Computed values

| crystal | symmetry | system | theory | remark | electron affinity [eV] | expt. |
|---|---|---|---|---|---|---|
| ordered BeSe₀.₅S₀.₅ | I4̄2d, #122 | (103) face, a half layer of Be termination above S, from the bulk band edges | r²SCAN | - | 3.28 | - |
| LiSbS2 | R-3 | (13-44) surface, ending in 0.333333 Li (out of LiSbS2) over Li0.666667SbS2 (out of LiSbS2) and LiSbS2, from the bulk band edges | r²SCAN | - | 3.74 | - |
| Mg6Se5S | C2/m | (10-1) surface, ending in Mg6Se5S over Mg6Se5S, from the bulk band edges | r²SCAN | - | 2.72 | - |
| ordered AgGa₀.₅Al₀.₅Te₂ | I4̄, #82 | (110) face, Te termination above AgGa, from the bulk band edges | HSE | - | 3.86 | - |
| AgCaPO₄ | Cmcm, #63 | (001) face, a half layer of Ca termination above O, from the bulk band edges | HSE | - | 1.48 | - |
| stannite-type ZnCu₂GeS₄ | - | (001) face, a half layer of Cu termination above 2 S, from the bulk band edges | HSE | - | 3.66 | - |
| La₂O₂CN₂ | P3̄m1, #164 | (011̄1) face, O termination above N, from the bulk band edges | r²SCAN | - | 1.31 | - |
| Sr2MnGaO5 | Ima2 | (110) surface, ending in half a plane of Mn over SrO, from the bulk band edges | r2SCAN+U | - | 2.97 | - |
| Ba₆SrZrB₆O₁₈ | R3̄, #148 | (022̄1) face, 2 O termination above B, from the bulk band edges | HSE | - | 0.75 | - |
| CuEuTeF | P4/nmm, #129 | (101) face, Te termination above CuF, from the bulk band edges | r²SCAN | - | 2.76 | - |
| MgBeSn2P4 | I-4 | (110) surface, ending in BeSnP2 over P, from the bulk band edges | HSE | - | 4.08 | - |
| Bi₂O₉S₂ | P1̄, #2 | (010) face, O termination above a half layer of O, a half layer of O and Bi, from the bulk band edges | r²SCAN | - | 4.08 | - |
| MgTeO₄ | P2/c, #13 | (010) face, 2 O termination above Mg, from the bulk band edges | HSE | - | 4.88 | - |
| InAgSeS | I2₁2₁2₁, #24 | (110) face, AgInSe₂ termination above S, from the bulk band edges | HSE | - | 4.91 | - |
| strontium iridium oxide (Sr₄IrO₆) | R3̄c, #167 | (101̄1) face, O termination above 2 Sr, from the bulk band edges | r²SCAN | - | 1.98 | - |
| hafnium palladium indium antimonide (Hf₂Pd₂InSb) | I4̄2d, #122 | (101) face, Pd termination above HfSb, from the bulk band edges | HSE | - | 3.64 | - |
| ScVPt2Sn2 | Pmn21 | (011) surface, ending in Sn over ScPtSn, from the bulk band edges | HSE | - | 3.82 | - |
| silver bismuth zirconium sulfide (AgBiZrS₄) | Imma, #74 | (011) face, a half layer of Bi termination above Ag, from the bulk band edges | HSE | - | 3.93 | - |
| ordered Mg₀.₅Cd₀.₅Te | Pmc2₁, #26 | (100) face, CdTe termination above MgTe, from the bulk band edges | r2SCAN+rVV10 | - | 3.81 | - |
| strontium nickel niobium oxide (Sr₃NiNb₂O₉) | P3̄m1, #164 | (101̄1) face, a half layer of NiO₂ termination above SrO, from the bulk band edges | HSE | - | 2.29 | - |
| half-Heusler BiPdY | - | (110) face, BiPdY termination above BiPdY, from the bulk band edges | r²SCAN | - | 3.37 | - |
| Dy₂O₂CN₂ | P3̄m1, #164 | (101̄0) face, a half layer of CN₂ termination above DyO, from the bulk band edges | r²SCAN | 4f levels left out | 1.66 | - |
| SrGe2 | Pnma | (101) surface, ending in SrGe2 over Ge, from the bulk band edges | HSE | - | 3.28 | - |
| rubidium copper oxide (RbCuO) | I4/mmm, #139 | (110) face, 2 Rb termination above CuO₂, from the bulk band edges | HSE | - | 0.64 | - |
| Ga₄HgSb₄Te | R3m, #160 | (0001) face, a half layer of Hg termination above Sb, from the bulk band edges | HSE | - | 3.94 | - |
| LiTaO2 | P63/mmc | (10-12) surface, ending in O over Ta, from the bulk band edges | HSE | - | 1.95 | - |
| B1 SrTe | - | (210) face, SrTe termination above SrTe, from the bulk band edges | r2SCAN+rVV10 | - | 2.65 | SrTe (Fm-3m): electron affinity = 2.4 eV (temperature dependence of conductivity and thermionic emission) |
| ordered Hf₀.₅Zr₀.₅O₂ | P2₁, #4 | (001) face, O termination above O and Zr, from the bulk band edges | r²SCAN | - | 3.21 | - |
| Cu2Ga2TeS3 | C2 | (11-1) surface, ending in Cu over 2 S, from the bulk band edges | r²SCAN | - | 4.21 | - |
| V4Co5Sb5 | I-4 | (110) surface, ending in Sb over Co, from the bulk band edges | r²SCAN | - | 3.99 | - |
| Al₂CuAsSe₂ | I4̄m2, #119 | (116) face, Al2CuAsSe2 termination above Al2CuAsSe2, from the bulk band edges | r²SCAN | - | 3.90 | - |
| lanthanum bismuth oxide (La₃BiO₇) | Cmcm, #63 | (001) face, 2 O termination above LaBi, from the bulk band edges | HSE | - | 3.79 | - |